compound & space group & system & measured & functional & remark & ionization energy [eV] \\
\hline
3R-MoS2 & - & ultrathin sheet, 2L & MoS2 (2H monolayer, P63/mmc): ionisation energy 6.02 eV (monolayer, UPS) & HSE06@PBE & doubtful & 5.5 \\
Al2NP & No. 160 & (11-20) surface, film thickness 5.2 Å & - & PBE+D3(BJ) & - & 5.2 \\
AgP2 & No. 14 & (100) surface, film thickness 11.3 Å & - & DFT (PBEsol) & - & 4.1 \\
CaInAlO4 & No. 160 & (11-20) surface, film thickness 6.8 Å & - & DFT (PBE) & - & 5.1 \\